Computed values

compound; symmetry; system; method; remark; result; observed
Hf2SnNbO8; Amm2; -; PBEsol; -; E_form -2.78 eV/atom; -
InBAsSb; R3m; -; PET-MAD-S 1.6 (machine-learned potential); -; E_form 0.10 eV/atom; -
ordered W0.5Mo0.5N; P-3m1; +3% biaxial strain in the (0001) plane; WC; -; "electronic DOS in a window of about ±0.2 eV centered on the Fermi energy 0.459 states/eV per atom; mean magnitude of the group velocity on the Fermi surface 6.834 10⁵ m/s"; -
Na2Sb2O3Se; Imm2; -; PBE; -; electron effective mass 0.77 m_e; -
Ru5Ir; R32; -2% uniaxial strain along [11-20]; r2SCAN; -; average volume per atom 13.5 Å³ per atom; -
Sn3S2Se; P-3m1; -; r2SCAN; -; "ρ_calc 5.436 g cm⁻³; mean nearest-neighbour distance 2.928 Å; unit-cell parameter a 4.160 Å; lattice parameter c 10.18 Å; average of the 6 shortest interatomic distances from the Sn site 2.941 Å"; -
SnGeSiN4; Pm; -; PBE; -; average volume per atom 13.3 Å³ per atom; -
NaInS2; R-3m; +1% biaxial strain in the (0001) plane; LDA; -; average volume per atom 20.1 Å³ per atom; unstrained NaInS2 (R-3m): volume 20.76 Å³/atom (diffraction)
Ge2SbGaTe5; P3m1; -; rev-vdW-DF2; -; average volume per atom 28.4 Å³ per atom; -
cubic perovskite PbTiO3; -; -; PBEsol+U; -; "isotropic shear modulus μ (Hill approximation) 99.05 GPa; isotropic Young's modulus in the Voigt–Reuss–Hill (VRH) scheme 252.3 GPa; single-crystal elastic constant C11 322.5 GPa; single-crystal elastic constant C12 117.7 GPa; single-crystal elastic constant C44 96.87 GPa"; "C11 234 GPa (cubic paraelectric, 783 K), C44 62 GPa (cubic paraelectric, 783 K); PbTiO3 (P4mm): Young's modulus 81 GPa (298 K)"
CuAl; P4/mmm; -; PBEsol+D3(BJ); -; electronic DOS in a window of about ±0.2 eV centered on the Fermi energy 0.286 states/eV per atom; -
quartz (SiO2); P3_121; -1% biaxial strain in the (0001) plane; PBE; doubtful; direction-averaged hole mass mh (harmonic mean) 3.427 m_e; -
MnAu2; I4/mmm; -; rSCAN; -; average volume per atom 16.7 Å³ per atom; -
Al2PAs; Pm; +1.6% uniaxial strain along [010]; PET-OMat-S+D3(BJ) (machine-learned potential); -; "energy difference ΔE with respect to the unstrained lattice 1.923 meV atom⁻¹; axial stress under uniaxial loading (tensile positive) 1.769 GPa"; -
PbMoCSn; P3m1; -; PBE; -; E_form 0.88 eV/atom; -
HfTa2Nb2C5; P1; P1 order; PET-OMAD-S (machine-learned potential); -; K0 278 GPa; -